Simulation summary

r2SCAN meta-GGA run on CrMn₄Co₁₀Ga₅ [R-3m] finished: volume = 11.5 Å³ per atom
r2SCAN meta-GGA run on ScRh2Al [Fm-3m] finished: volume = 14.8 Å³ per atom
r2SCAN meta-GGA run on InAl2Ge2 [P-3m1] finished: volume = 21.4 Å³ per atom
r2SCAN+U+rVV10 run on Pb₂MnI₆ [P-31m] finished: volume = 40.1 Å³ per atom
r2SCAN meta-GGA run on BaCa2 [Fd-3m] finished: volume = 53.3 Å³ per atom
r2SCAN meta-GGA run on Pa₂Os₃Si [R-3m] finished: volume = 17.4 Å³ per atom
r2SCAN meta-GGA run on Ni₂IrCu₂Zn₂ [C2/m] finished: volume = 12.1 Å³ per atom
r2SCAN+rVV10 run on SbAt₃Cl₈ [P-1] finished: volume = 32.0 Å³ per atom
r2SCAN meta-GGA run on AgRu3O12 [R3c] finished: volume = 21.2 Å³ per atom
r2SCAN+rVV10 run on C8H3Cl3N2O2 [P-1] finished: volume = 12.8 Å³ per atom; vs lab value: volume = 13.38 Å³/atom (174 K, diffraction)
r2SCAN meta-GGA run on Cu₃Au₈Al₂ [Cmmm] finished: volume = 17.0 Å³ per atom
r2SCAN meta-GGA run on Pd₂NiGa [Fm-3m] finished: volume = 13.4 Å³ per atom
r2SCAN meta-GGA run on ordered Sc₂Te₀.₅Se₀.₅ [P2₁/m] finished: volume = 22.2 Å³ per atom
r2SCAN meta-GGA run on Sc₄NiPt₂Zn [R-3m] finished: volume = 17.3 Å³ per atom
r2SCAN meta-GGA run on Rh₂Zn₃ [P4/m] finished: volume = 13.5 Å³ per atom
r2SCAN+U run on Ba2LaCo2TaO8 [P2/m] finished: volume = 13.7 Å³ per atom